Simulation summary

With PET-OMat-S (machine-learned potential), we obtain for TiNb3Cu2Al6 in R3m an energy of formation of -0.4 eV per atom.
With r2SCAN meta-GGA, we obtain for NaInSe2 in I-42d a volume of 30 Å³ per atom. Experiment gives NaInSe2 (R-3m) a volume of 23.79 Å³/atom (diffraction).
With r2SCAN meta-GGA, we obtain for CrGa4 in Im-3m an energy of formation of -0.1 eV per atom.
With r²SCAN+D4+SOC, we obtain for Hg3Cd3SeTe5 in P3m1 a calculated band gap of 0.0 eV.
Calculations on MoPt4 in I4/m (+0.5% (001) biaxial strain) with r2SCAN meta-GGA (remark: without LO-TO splitting) yield a top optical phonon of 169 cm⁻¹.
Calculations on Cd5Se3Te2 in Immm with r2SCAN meta-GGA yield a volume of 25 Å³ per atom.
With DFT (PBEsol), we obtain for CaBi in P63/mmc a volume of 34 Å³ per atom.
Calculations on CoWF6 in R-3 with r2SCAN meta-GGA yield an energy of formation of -2.5 eV per atom.
Calculations on KSbSe2 in C2/c with DFT (PBEsol) yield a transverse speed of sound in a polycrystal of 1.385 km/s and an elastic Debye temperature of 144.7 K.
Calculations on InAu2Bi in Pm (at 8 gigapascals) with DFT (PBEsol) yield a lattice constant a of 3.802 Å, a lattice constant b of 4.132 Å, a lattice constant c of 5.596 Å, a density of 14.39 g/cm³, a mean distance to the nearest neighbour of 2.798 Å and a shortest distance from Au to its first shell of neighbours of 2.786 Å.
With PET-OMat-S (machine-learned potential), we obtain for Pt6ZnSb in Fm-3m a shear modulus (Hill average) of 43.71 GPa, a Young's modulus (Hill average) of 122.0 GPa, an elastic constant C11 of 223.5 GPa, an elastic constant C12 of 179.1 GPa, an elastic constant C44 of 68.59 GPa and a Poisson's ratio (Hill average) of 0.395.
With HSEsol, we obtain for InGa6As5Sb2 in Imm2 (+1% (001) biaxial strain) a calculated smallest direct gap of 0.554 eV, an energy relative to the unstrained cell of 1.676 meV/atom and a mean in-plane stress, positive in tension of 1.077 GPa.
With DFT (PBEsol), we obtain for Ga4SiGe3O14 in R-3m a hole mass (harmonic mean over directions) of 1.255 m_e, a shear modulus (Hill average) of 48.02 GPa, a Young's modulus (Hill average) of 134.2 GPa, an elastic constant C11 of 284.3 GPa and an elastic constant C12 of 134.8 GPa.
Calculations on Sc3Ni2Ga in P4/mmm with PET-OMat-S (machine-learned potential) yield an energy of formation of -0.5 eV per atom.
With HSE06 hybrid DFT, we obtain for B20 RuSi (uniaxially strained by +1.5% along [001]) a lowest optical phonon at the zone centre (negative if imaginary) of 176.7 cm⁻¹.
With HSE06+BSE, we obtain for LiNbO3-type ZnTiO3 a binding energy of the lowest direct exciton of 0.483 eV, an energy of the lowest bright exciton of 4.245 eV and a refractive index at 589 nm with excitons of 2.445.
With r2SCAN meta-GGA, we obtain for Mg3BN3 in P4/mmm (uniaxially strained by -1.2% along [001]) a volume of 11 Å³ per atom. Experiment gives unstrained Mg3BN3 (P63/mmc) a volume of 12.46 Å³/atom (diffraction).
Calculations on Ca3HgF8 in Pm-3m with PET-MAD-S 1.6 (machine-learned potential) yield an energy of formation of -3.6 eV per atom.
Calculations on AgInZrSe3 in P21/m with r2SCAN meta-GGA yield a calculated band gap of 0.6 eV.
With HSE06+D3(BJ), we obtain for GaSnSe3 in P-31m a calculated band gap of 0.6 eV.
Calculations on TiNi5 in Cmmm (uniaxially strained by -1% along [001]) with r²SCAN+rVV10 yield a calculated band gap of 0.0 eV.
With DFT (PBEsol), we obtain for Si2SnGe in Cc (uniaxially strained by +2% along [001]) a lowest optical phonon at the zone centre (negative if imaginary) of 70.21 cm⁻¹.
With mBEEF, we obtain for Sn4AsI2Br3 in C2/m a calculated band gap of 0.6 eV.
Calculations on W2IrNi in Pmm2 (uniaxially strained by +1.5% along [100]) with HSE06 hybrid DFT (remark: without LO-TO splitting) yield a top optical phonon of 229 cm⁻¹.
Calculations on CsH2N in P1 with HSE06 hybrid DFT yield a calculated band gap of 3.1 eV.
Calculations on CdHg2Mg2Te5 in R3m with PET-OMAD-S (machine-learned potential) (remark: without LO-TO splitting) yield a top optical phonon of 260 cm⁻¹.
With HSE06 hybrid DFT, we obtain for NbAs2 in C2/m (+1.5% (100) biaxial strain) a calculated band gap of 0.0 eV. Experimentally, unstrained NbAs2 (C2/m) has a band gap of 0 eV (a metal, no gap).
With r²SCAN+SOC, we obtain for IrRhPt10 in C2/m a density of states within about 0.4 eV of the Fermi level of 1.376 states/eV per atom.
Calculations on SO3 in P21/c (+1% (010) biaxial strain) with PET-OMAD-S+D3(BJ) (machine-learned potential) (remark: without LO-TO splitting) yield a top optical phonon of 1484 cm⁻¹.
Calculations on MnSnF6 in P-1 with r2SCAN meta-GGA yield a volume of 15 Å³ per atom. In the lab, MnSnF6 (R-3) shows a volume of 14.93 Å³/atom (diffraction).
With DFT (PBEsol), we obtain for LaZr2CoIr in Cmcm a calculated band gap of 0.0 eV.
Calculations on WH in P63/mmc (-4.5% biaxial strain in the (0001) plane) with HISS+SOC yield a density of states within about 0.2 eV of the Fermi level of 0.295 states/eV per atom, a mean Fermi velocity of 4.734 10⁵ m/s, an energy relative to the unstrained cell of 80.72 meV/atom and a mean in-plane stress, positive in tension of -35.27 GPa.